First-principles data

crystal & symmetry & system & method & remark & result & measured \\
\hline
Hg5Te4Se & I-4 & - & r2SCAN+rVV10 & - & shear modulus 13 GPa; Young's modulus (Y) 36 GPa & - \\
tetragonal ordered Hf0.75Ti0.25O2 & No. 121 & - & r2SCAN+rVV10 & - & degree of elongation of the equilibrium particle shape 1; ECS flatness 1.13; percentage of total facet area from the dominant form in the equilibrium morphology 39 %; average surface energy of the equilibrium crystal shape 1.75 J m-2; formation energy ΔEf for a 5 nm crystallite -3.566 eV atom⁻¹; Wadell sphericity of the Wulff polyhedron 0.96 & - \\
Ca2NiIrO6 & P21/c & (010) surface & RPBE & - & energy of hydrogen adsorption with the revised Perdew–Burke–Ernzerhof (RPBE) functional -1.40 eV & - \\
monoclinic LiSrB3S6 & No. 9 & - & r2SCAN+rVV10 & - & net magnetization 0.00 Bohr magnetons per atom & - \\
Sr8Ca18HgO27 & R-3m & - & DFT (r2SCAN) & - & B0 109 GPa & - \\
cubic WPd7 & No. 225 & - & DFT (r2SCAN) & - & B0 216 GPa & - \\
cubic ordered CdTe0.875Se0.125 & No. 216 & - & r2SCAN+rVV10 & - & B0 44 GPa & - \\
orthorhombic TiFe2Co5 & No. 55 & - & DFT (r2SCAN) & - & mean energy for a set of vacant lattice sites 1.31 eV & - \\
rhombohedral CaSb2Te4 & No. 166 & - & r2SCAN+rVV10 & - & net magnetization 0.00 Bohr magnetons per atom & - \\
Zr2Cu2Ga3 & Cmcm & - & DFT (r2SCAN) & - & net magnetization 0.00 Bohr magnetons per atom & - \\
(100) cubic Th2C surface & No. 227 & - & DFT (r2SCAN) & - & surface energy γ 1.04 J m-2 & - \\
rhombohedral La2MgAl3 & No. 166 & - & r2SCAN+rVV10 & - & D_calc 4.55 g cm⁻³; energy relative to the most stable decomposition products 0 meV per atom; energy of cohesion 4.03 eV atom⁻¹; density of states at the Fermi level 0.51 per eV per atom & - \\
Sr2Zn2Al & Immm & compare: elements & DFT (PBEsol) & - & volume V from the PBE functional revised for solids (PBEsol) 25.45 Å³/atom; E_f (PBEsol) -0.220 eV atom⁻¹ & - \\
(211) cubic CdTe surface & - & - & r2SCAN+rVV10 & - & surface energy γ 0.50 J m-2 & - \\
(100) monoclinic CuPtTe4 surface & No. 10 & - & r2SCAN+rVV10 & - & surface energy γ 0.35 J m-2 & - \\
(110) triclinic Ni7PdSi8 surface & No. 2 & nonmagnetic calculation & DFT (r2SCAN) & - & surface energy γ 1.85 J m-2 & - \\
(010) orthorhombic CaZn surface & No. 63 & - & DFT (r2SCAN) & - & surface energy γ 0.51 J m-2 & - \\
tetragonal ScIn3S6 & No. 141 & - & r2SCAN+rVV10 & - & ΔHf -1.11 eV atom⁻¹ & - \\
cubic Pb2MgTeO6 & No. 225 & - & DFT (r2SCAN) & - & average volume per atom 12.7 Å³/atom & volume = 12.79 Å³/atom (diffraction) \\
(10-10) hexagonal V3GaC2 surface & No. 194 & - & DFT (r2SCAN) & - & Ead (intact NH3, r2SCAN) -1.01 eV & - \\
(101) orthorhombic Sm2Ir2Ga surface & No. 71 & - & DFT (r2SCAN) & - & surface energy γ 1.34 J m-2 & - \\
trigonal GeO2 & No. 162 & - & DFT (r2SCAN) & - & net magnetization 0.00 Bohr magnetons per atom & - \\
cubic BaSrZnWO6 & No. 216 & - & hybrid DFT (HSE06) & - & computed smallest direct gap 4.59 eV & BaSrZnWO6 (Fm-3m): band gap = 3.5 eV (powder, 295 K, diffuse reflectance) \\
CsTlO2 & P63/mmc & - & DFT (r2SCAN) & - & B0 80 GPa & - \\
orthorhombic TiNbSi & No. 69 & ion: Si, by: vacancy, directions: 1 & a search for hops corrected in HSE06 (with a learned potential, which alone relaxed some or all structures) & - & V_Si hopping barrier E_mig for the easiest percolating pathway at the HSE06 level 1.46 eV & - \\
monoclinic CsYI4 & No. 15 & - & PBE0 & - & electronic band gap at the PBE0 level 4.68 eV & - \\
Cs2UO4 & I4/mmm & - & DFT (r2SCAN) & - & ΔHf -2.84 eV atom⁻¹ & formation enthalpy = -458.9 kcal/mol, or -2.843 eV/atom \\
Sc3GaO6 & P1 & - & TASK & - & computed smallest vertical gap minus fundamental gap at the TASK level 0.00 eV & - \\
ErVO4 & I41/a & - & DFT (r2SCAN) & 4f moments left out & net magnetization 0.00 Bohr magnetons per atom & - \\
orthorhombic Mg2CuZn & No. 63 & - & DFT (r2SCAN) & - & shear modulus 40 GPa; Young's modulus (Y) 100 GPa & - \\
(111) orthorhombic CaNbO3 surface & No. 62 & - & DFT (r2SCAN) & - & surface energy γ 1.50 J m-2 & - \\
monoclinic Bi24Ga7BO48 & No. 8 & - & r2SCANh & - & average volume per atom 15.4 Å³/atom & - \\